Simulation summary

r2SCAN with spin-orbit coupling predicts that MgCaTe2 in P4/nmm has a spin splitting at the valence edge in r2SCAN of 0.000 meV, a Rashba coefficient of the valence edge in r2SCAN of 0.00 eV Å, a spin splitting at the conduction edge in r2SCAN of 0.000 meV, a Rashba coefficient of the conduction edge in r2SCAN of 0.00 eV Å and a valley splitting of the valence edge in r2SCAN of 0.000 meV.
DFT (r2SCAN) predicts that AgTlTe in Pnma has a volume of 28.5 Å³/atom. In the lab, it shows a volume of 27.44 Å³/atom (diffraction).